DFT-PBEsol gives Mn2Fe4SiGe in P4/mmm a formation energy of -0.29 eV per atom.
DFT (LDA) gives orthorhombic Re4 Si1 V3 in Pmmm (remark: doubtful: it includes the strain energy of another functional's geometry) a formation energy of -0.32 eV per atom.
DFT-PBEsol gives Zr2Ta2NbNi in C2/m a formation energy of -0.08 eV per atom.
PET-OMat-S (machine-learned potential) gives rhombohedral B4 N2 P1 Sb1 in R3m (remark: doubtful: it includes the strain energy of another functional's geometry) a formation energy of 0.14 eV per atom.
hybrid DFT (HSE06) predicts that rhombohedral ordered TiS0.5Se0.5Te in R3m (remark: doubtful: it includes the strain energy of another functional's geometry) has a formation energy of -1.01 eV per atom.
DFT (r2SCAN) gives Nb4ZnAlC2 in P-6m2 a formation energy of -0.54 eV per atom.
DFT-PBEsol predicts that trigonal F6 Hg1 Pb1 in P-3 has a formation energy of -1.64 eV per atom.
hybrid DFT (HSE06) gives tetragonal Cd1 O8 Sr1 W2 in I-4 a formation energy of -2.25 eV per atom.
DFT (r2SCAN) predicts that tetragonal Cu1 Ir1 Nb2 Ti2 in P4/mmm has a formation energy of -0.28 eV per atom.
PET-MAD-S 1.6 (machine-learned potential) predicts that hexagonal Cu1 Se1 Tl1 in P63/mmc has a formation energy of -0.32 eV per atom. Experiment gives Cu1 Se1 Tl1 (P4/nmm) a formation enthalpy of -81.37 kJ/mol (298 K, EMF of cells with a Cu+ solid electrolyte).
PET-OMAD-S (machine-learned potential) gives rhombohedral S6 Sn2 Zr1 in R-3 (remark: doubtful: it includes the strain energy of another functional's geometry) a formation energy of -0.76 eV per atom.
DFT (r2SCAN) gives cubic Ba1 Cd1 Na1 Sb1 in F-43m a formation energy of -0.64 eV per atom.
SCAN predicts that HgTl4P4Te in R3m (remark: doubtful: it includes the strain energy of another functional's geometry) has a formation energy of 0.13 eV per atom.
MACE-MPA-0 (machine-learned potential) predicts that monoclinic Ga2 In2 O8 Sn1 in C2/m (remark: doubtful: it relaxed to a cell whose proportions differ from the given one's by over 8%) has a formation energy of -1.76 eV per atom.
r²SCAN+rVV10 predicts that cubic Co1 Hf1 Ni1 Zr1 in F-43m (remark: doubtful: a missing or small moment may come from starting with too little spin, or none) has a formation energy of -0.28 eV per atom.
PET-MAD-S 1.6 (machine-learned potential) gives monoclinic ordered In1.25Ga0.25Al0.5NP in Pm a formation energy of -0.34 eV per atom.
SevenNet-0 (machine-learned potential) gives orthorhombic Cu1 F1 S2 in C2221 a formation energy of -0.57 eV per atom.
DFT-PBEsol gives NbIrCuAl in P42/mmc a formation energy of -0.34 eV per atom.
HSE06+D3(BJ) predicts that rhombohedral tantalum(IV) selenide in R-3m has a formation energy of -0.89 eV per atom.
MACE-MPA-0 (machine-learned potential) predicts that orthorhombic C2 Fe1 Sc1 in Amm2 has a formation energy of -0.33 eV per atom.
MACE-MPA-0 (machine-learned potential) gives Rh2Cu in P2/m a formation energy of 0.08 eV per atom.
optB88-vdW predicts that trigonal Hf3 S3 Se2 Te1 in P3m1 (remark: doubtful: it includes the strain energy of another functional's geometry) has a formation energy of -1.58 eV per atom.
DFT (r2SCAN) gives tetragonal Br5 Cs2 S1 Ta1 in I4mm a formation energy of -1.68 eV per atom.
WC predicts that orthorhombic Bi1 Sc2 Se3 Y2 in Cmmm (remark: doubtful: it includes the strain energy of another functional's geometry) has a formation energy of -1.51 eV per atom.
DFT-PBEsol predicts that CuS in P63/mmc has a formation energy of -0.12 eV per atom. Experimentally, CuS (covellite, P63/mmc) has a formation enthalpy of -53.1 kJ/mol (298.15 K).
MACE-MPA-0 (machine-learned potential) gives rhombohedral Fe17 Sc2 in R-3m a formation energy of 0.00 eV per atom.
vdW-DF gives trigonal Hf1 O6 Pd2 in P-31m a formation energy of -1.57 eV per atom.
DFT-PBEsol predicts that tetragonal Fe1 Ni1 Pd1 in I4mm has a formation energy of -0.03 eV per atom.
MS1 predicts that trigonal Au7 Cu1 Pd1 in P-31m (remark: doubtful: it includes the strain energy of another functional's geometry) has a formation energy of -0.03 eV per atom.
DFT-PBEsol gives monoclinic Bi1 Sc4 Se3 in P2/c a formation energy of -1.41 eV per atom.
DFT-PBEsol predicts that rhombohedral Ba3 O9 W2 in R-3m has a formation energy of -2.78 eV per atom.
DFT-PBEsol gives FeMg2Al3Ga3 in P-62m a formation energy of -0.02 eV per atom.